Calculated properties

When a neutral Pd vacancy (V_Pd) in rhombohedral SrPdF6 in R-3 (simulation box of 32 atoms) is calculated with DFT-HSE06, the calculated gap between the highest occupied and lowest unoccupied levels is 3.294 eV, the net magnetic moment of the simulation cell (spin only) is 4 μ_B and the largest local spin magnetic moment μ_spin is 0.660 μ_B.
When an Y atom occupying a Ti lattice site (Y_Ti) (8-fold site) in Mn5Si3-type Ti5Si3 (sublattice concentration 1/20) is calculated with mBEEF, the mean density of states in a window of roughly ±0.4 eV centred on E_F is 0.674 states/eV per atom.
When monoclinic HfZr5N5 in C2/m is calculated with DFT-r2SCAN, the enthalpy of formation is -1.79 eV atom⁻¹.
When a P atom occupying a Se lattice site (P_Se) (site 5 of 5) in trigonal In3Ga5Se5S3 in P3m1 (sublattice concentration 1/15) is calculated with PET-OMat-S+D3(BJ) (machine-learned potential), the ΔE_sub is 1.79 eV.
When a (10-11) film of MgAg3Ga3 (about 13 Å thick (on the ordered crystal's own axes), with Cu for the outermost Ag) is calculated with DFT-HSE06 (remark: doubtful), the mean density of states in a window of roughly ±0.2 eV centred on E_F is 0.241 states/eV per atom.
When Cu3Au-type TiIr3 is calculated with optB88-vdW, the mean density of states in a window of roughly ±0.4 eV centred on E_F is 0.746 states/eV per atom.
We ran HISS on HfCuGe2 in P4/nmm and found that its mean density of states in a window of roughly ±0.4 eV centred on E_F is 0.284 states/eV per atom.
We ran r²SCANh on tetragonal Ba3In2O6 in I4/mmm and found that its calculated electronic band gap is 2.02 eV. In experiments on Ba3In2O6 (I4/mmm), the band gap is 2.8 eV (tetragonal, powder).